{"formula": "(010)-oriented orthorhombic TiTaSi₄ surface", "sg": "Amm2, #38", "case": "t_film = 7.1 Å", "xc": "BLYP", "workfunction [eV]": 4.0}
{"formula": "(11-20)-oriented hexagonal CrMo₃C₂N₂ surface", "sg": "P-6m2, #187", "case": "t_film = 4.2 Å", "xc": "PBEsol", "remark": "doubtful", "workfunction [eV]": 4.2}
{"formula": "RuIrGeSi", "sg": "P4mm", "case": "(110) surface, 10.3 Å film", "xc": "r2SCAN", "workfunction [eV]": 4.9}
{"formula": "(010)-oriented orthorhombic Ir₅CoAl₆ surface", "sg": "Cmmm, #65", "case": "t_film = 6.4 Å", "xc": "PBE", "workfunction [eV]": 4.9}
{"formula": "HfSnTe₄", "case": "nanosheet", "xc": "r2SCAN", "workfunction [eV]": 5.3}
{"formula": "(11-20)-oriented rhombohedral CdCrSe₂ surface", "sg": "R3m, #160", "case": "t_film = 8.3 Å", "xc": "PBEsol", "workfunction [eV]": 4.8}
{"formula": "(111)-oriented bcc indium metal surface", "case": "t_film = 9.9 Å", "xc": "PBE", "workfunction [eV]": 3.8, "experiment": "In (I4/mmm): work function = 4.09 eV (polycrystal, photoelectric effect)"}
{"formula": "hexagonal HfTe₂ (hafnium(IV) telluride)", "sg": "P6₃mc, #186", "case": "nanosheet, 1-layer slab", "xc": "PBE+D3(BJ)", "workfunction [eV]": 4.7}
{"formula": "SiO₂ (silicon dioxide)", "case": "(100)-oriented film, about 13 Å thick, with selenium in place of the outermost oxygen", "xc": "PBE", "workfunction [eV]": 3.6}
{"formula": "tetragonal InBi (indium monobismuthide)", "sg": "P4/nmm, #129", "case": "(100) surface plane, t_film = 9.8 Å", "xc": "PBEsol", "workfunction [eV]": 4.0}
{"formula": "TiGeSb", "sg": "P4/nmm", "case": "(100) surface, 9.2 Å film", "xc": "PBE", "workfunction [eV]": 4.3}
{"formula": "(110)-oriented orthorhombic Co₂Cu₂Al surface", "sg": "Imm2, #44", "case": "t_film = 8.3 Å", "xc": "r2SCAN", "workfunction [eV]": 4.7}
{"formula": "(100)-oriented tetragonal Hf₂Ag surface", "sg": "I4/mmm, #139", "case": "t_film = 4.8 Å", "xc": "PBEsol", "workfunction [eV]": 3.3}
{"formula": "(100)-oriented monoclinic PdCu₅ surface", "sg": "C2/m, #12", "case": "t_film = 12.7 Å", "xc": "PBE", "workfunction [eV]": 4.8}
{"formula": "(010)-oriented orthorhombic Cs₂ZrPAs surface", "sg": "Immm, #71", "case": "t_film = 10.7 Å", "xc": "r²SCAN+SOC", "workfunction [eV]": 2.8}
{"formula": "(100)-oriented orthorhombic ScZr₃Si₄ surface", "sg": "Imm2, #44", "case": "t_film = 5.7 Å", "xc": "LDA", "workfunction [eV]": 3.7}
{"formula": "(100)-oriented monoclinic TaAsP surface", "sg": "C2/m, #12", "case": "t_film = 15.9 Å", "xc": "HSE03", "workfunction [eV]": 4.8}
{"formula": "(001)-oriented orthorhombic ZrGaH₃ surface", "sg": "Cmcm, #63", "case": "t_film = 5.5 Å", "xc": "PBEsol", "workfunction [eV]": 4.3}
{"formula": "(100)-oriented monoclinic TiGeSi surface", "sg": "C2/c, #15", "case": "t_film = 8.5 Å", "xc": "PBEsol", "workfunction [eV]": 4.3}
{"formula": "Sn₂GeSSe₅", "case": "bismuth atom occupying a tin lattice site (next to 2 S and 4 Se) in a sheet, 1 in every 6 substituted", "xc": "r²SCAN+rVV10", "remark": "doubtful", "workfunction [eV]": 6.2}
{"formula": "tetragonal FeTe", "sg": "P4/nmm", "case": "sheet, 2 layers", "xc": "optB88-vdW", "workfunction [eV]": 4.4, "experiment": "FeTe (P4/nmm): work function = 4.43 eV (film, 10 layers, (001) face, UPS)"}
{"formula": "(010)-oriented orthorhombic WMoO₅ surface", "sg": "Amm2, #38", "case": "t_film = 9.3 Å", "xc": "vdW-DF2", "workfunction [eV]": 4.2}
{"formula": "(010)-oriented monoclinic MoFeAl₆ surface", "sg": "C2/m, #12", "case": "t_film = 9.1 Å", "xc": "PBEsol", "remark": "doubtful", "workfunction [eV]": 4.4}
{"formula": "(110)-oriented tetragonal YInN₂ surface", "sg": "P4/mmm, #123", "case": "t_film = 4.8 Å", "xc": "LDA", "workfunction [eV]": 3.9}
{"formula": "(100)-oriented monoclinic W₂Mo₃ surface", "sg": "C2/m, #12", "case": "t_film = 12.8 Å", "xc": "PBEsol", "workfunction [eV]": 4.2}
{"formula": "C54 TiGe2", "sg": "Fddd", "case": "(100) surface, 8.7 Å film", "xc": "r2SCAN", "workfunction [eV]": 4.0}
{"formula": "(110)-oriented orthorhombic Al₂Cu surface", "sg": "Immm, #71", "case": "t_film = 9.0 Å", "xc": "PBE", "workfunction [eV]": 4.0}
{"formula": "monoclinic Ta₂Nb₂SSe₇", "sg": "Cm, #8", "case": "nanosheet, layer count 2", "xc": "PBE+D3(BJ)", "remark": "doubtful", "workfunction [eV]": 4.9}
{"formula": "rhombohedral FeCl₂ (iron(II) chloride)", "sg": "R-3m, #166", "case": "nanosheet, layer count 3", "xc": "LDA", "workfunction [eV]": 5.3}
{"formula": "(0001)-oriented trigonal V₂Mn surface", "sg": "P-3m1, #164", "case": "t_film = 10.4 Å", "xc": "LDA", "remark": "doubtful", "workfunction [eV]": 3.9}
{"formula": "(110)-oriented tetragonal Ni₃Cu₂Al₅ surface", "sg": "P4/mmm, #123", "case": "t_film = 8.3 Å", "xc": "WC", "workfunction [eV]": 4.6}
{"formula": "(0001)-oriented hexagonal close-packed zirconium surface", "case": "t_film = 7.7 Å", "xc": "RPBE", "workfunction [eV]": 4.1, "experiment": "Zr (α, P63/mmc): work function = 4.05 eV"}